Simulation summary

1T-SnSe2 | PBE+D3(BJ) | volume per atom: 25.6 Å³/atom [expt.: volume = 25.73 Å³/atom (diffraction)]
CuAuCs2O2 (010) (space group C2/m), slab thickness = 5.8 Å | r2SCANh | theoretical lowest direct bandgap: 1.800 eV
CaCsBr3 (10-10) (space group P63/mmc), slab thickness = 20.0 Å | MACE-MPA-0 (machine-learned potential) | surface energy σ: 0.08 J/m^2
Zn2MgCdS3Se (space group Cm) | GGA-PBEsol | electron effective mass m*: 0.16 mₑ
A-type Ce2O3 (0001), slab thickness = 11.9 Å | GGA-PBEsol (remark: doubtful) | mean density of states in a window of roughly ±0.2 eV centred on E_F: 1.777 states/eV per atom
Zn5Ni5Ca2 (space group P-3m1) | MACE-MPA-0 (machine-learned potential) | formation energy from the elements: -0.23 eV/atom
Rb2ClI (space group P4/mmm), (110) surface, 14.6 Å film | r²SCAN | surface energy σ: 0.15 J/m^2
NiPdGe2 (100) (space group Pmn21), slab thickness = 7.0 Å | GGA-PBEsol | vacuum work function: 4.61 eV
FeSb2 (010) (space group Pnnm), slab thickness = 16.3 Å | WC | theoretical energy band gap: 0.00 eV [expt.: bulk FeSb2 (Pnnm): band gap = 0.05 eV]
CuIn2 (space group C2/m), (010) surface, 3.5 Å film | DFT-LDA | vacuum work function: 4.13 eV
InTe (space group P63/mmc), two-dimensional structure, thickness of 3 layers | HSE06@PBE | CBM depth below vacuum: 4.01 eV
SnTiBa2O6 (space group Pmm2), nitrogen substituting for oxygen (site 5 of 5), sublattice concentration 1/24 | SevenNet-0 (machine-learned potential) | energy of substitution: 4.76 eV